First-principles data

When Ca2AuZn3 in R-3m is calculated with MACE-MPA-0 (machine-learned potential), the mean atomic volume is 20.4 Å³/atom. We ran HSE06 on CdGeAs2 in I-42d (on the lattice of ZnGeAs2) and found that its computed Eg (direct) is 1.290 eV. When unstrained CdGeAs2 (I-42d) is measured, the band gap is 0.53 eV. We ran vdW-DF on HfS2 in Pca21 and found that its lowest q = 0 optical phonon frequency ν_opt (minus sign if imaginary) is 64.86 cm⁻¹. When KNa2Cu3P2 in R-3m is calculated with r2SCAN, the reciprocal of the direction-averaged inverse hole effective mass is 0.327 m₀. We ran PBEsol on MgRb2I2Cl2 in I4/mmm and found that its computed band gap is 3.43 eV. When K2NiF4-type MgRb2F4 is calculated with PBEsol (remark: without LO-TO splitting), the top zone-centre optical mode is 412 cm⁻¹. When ZrHfY2N2O4 in C2 (on the lattice of La2HfZrN2O4) is calculated with r2SCAN (remark: without LO-TO splitting), the top zone-centre optical mode is 772 cm⁻¹. When FeNb2 in P-3m1 is calculated with HSE12s (remark: doubtful: a missing or small moment may come from starting with too little spin, or none; without LO-TO splitting), the top zone-centre optical mode is 259 cm⁻¹.